Simulation summary

PET-OMAD-S (machine-learned potential) gives SO2 in P43212 an atomic volume of 20.9 Å³ per atom. Experiment gives SO2 (Aea2) a volume of 18.45 Å³/atom (143 K, diffraction).